Computed values

* Cd1 F6 Sr1 Zn1 (P312, no. 149), +2% (0001) biaxial strain, out-of-plane dimension fixed: GGA-PBEsol wavenumber of the lowest-lying optical phonon at the Brillouin zone centre (negative if imaginary) 74.56 cm-1, average electronic part of the relative permittivity 2.329, orientationally averaged refractive index in the long-wavelength limit 1.526, refractive index difference ne − no -0.053
* Co1 Ge3 Y2 (Cm, no. 8): r2SCAN meta-GGA enthalpy of formation -0.64 eV/atom
* β-TaNO, +1.6% (010) biaxial strain: r2SCAN meta-GGA V/N 10.9 Å³ per atom [experimental value: unstrained TaNO (P21/c): volume = 10.66 Å³/atom (diffraction)]
* Ga1 In4 P3 Sb2 (R3m, no. 160): r2SCAN meta-GGA wavenumber of the lowest-lying optical phonon at the Brillouin zone centre (negative if imaginary) 29.15 cm-1